Calculated properties

Task: estimate the MACE-MPA-0 (machine-learned potential) result for Au3Pt2 [No. 139].
Answer: volume 17.0 Å³/atom

Q: What does SevenNet-l3i5 (machine-learned potential) give for Nb7Cr3 [No. 12] (remark: doubtful: it relaxed to a cell whose proportions differ from the given one's by over 8%)?
A: The shear modulus (Hill average) is 36.74 GPa, the Young's modulus (Hill average) is 102.8 GPa, the Poisson's ratio (Hill average) is 0.399, the longitudinal speed of sound in a polycrystal is 5.240 km/s, the transverse speed of sound in a polycrystal is 2.147 km/s and the elastic Debye temperature is 282.5 K.

Q: What does HSE06+D3(BJ) give for SnSeHBr [No. 160]?
A: The computed band gap is 0.00 eV.

Q: What does WC give for Ti2PdNiGa4 [Amm2] (remark: doubtful: it includes the strain energy of another functional's geometry)?
A: The formation energy is -0.49 eV/atom.

Q: What does DFT-r2SCAN give for ordered Si0.5Ge0.5 [No. 186]?
A: The shear modulus (Hill average) is 63.75 GPa, the Young's modulus (Hill average) is 152.8 GPa, the elastic constant C11 is 176.5 GPa, the elastic constant C12 is 45.60 GPa and the elastic constant C13 is 30.73 GPa.

Task: estimate the SCAN+rVV10 result for LaFCl2 [R3m].
Answer: formation energy -3.41 eV/atom

Q: What does DFT (LDA) give for ordered Li2Si0.5Ge0.5S3 [No. 8] ((001)-plane biaxial strain: -1.5%)?
A: The computed band gap is 1.17 eV.

Experiment gives C7H6Cl4N2O2 (Cc) at ambient pressure a volume of 13.28 Å³/atom (295 K, diffraction).
Task: estimate the HSE06+D3 result for C7H6Cl4N2O2 [Cc] (at 2 GPa).
Answer: volume 11.9 Å³/atom

Task: estimate the DFT-r2SCAN result for HfGeO4 [Cm].
Answer: density 6.870 g/cm³, mean distance to the nearest neighbour 1.855 Å, lattice constant a 12.27 Å, lattice constant b 3.791 Å, lattice constant c 6.841 Å and β of the conventional cell 106.7 °

Task: estimate the DFT-r2SCAN result for chalcopyrite zinc silicon arsenide (+3.6% [001] uniaxial strain).
Answer: mean electron effective mass 0.32 m_e

Q: What does WC give for Zn3CoLa [No. 221] (P = 15 GPa) (remark: doubtful)?
A: The net magnetic moment is 0.00 μB/atom.

Task: estimate the MS2 result for MoSrPO2 [No. 123] (P = 4 GPa).
Answer: volume 15.3 Å³/atom

Task: estimate the vdW-DF3-opt2 result for RhCr [No. 38].
Answer: density of states within about 0.4 eV of the Fermi level 0.954 states/eV per atom

Task: estimate the DFT-r2SCAN result for MnCr2 [No. 12] ((010)-plane biaxial strain: +1.5%).
Answer: density of states within about 0.2 eV of the Fermi level 1.153 states/eV per atom, energy relative to the unstrained cell 8.804 meV/atom and mean in-plane stress, positive in tension 8.272 GPa

Q: What does DFT-r2SCAN give for HfAl2CdO6 [No. 187]?
A: The formation energy is -2.34 eV/atom.

Q: What does HSE06+BSE give for magnesium telluride [No. 216] (-1.5% [111] uniaxial strain)?
A: The reflectance at 589 nm is 21.84 % and the refractive index at 589 nm is 2.755.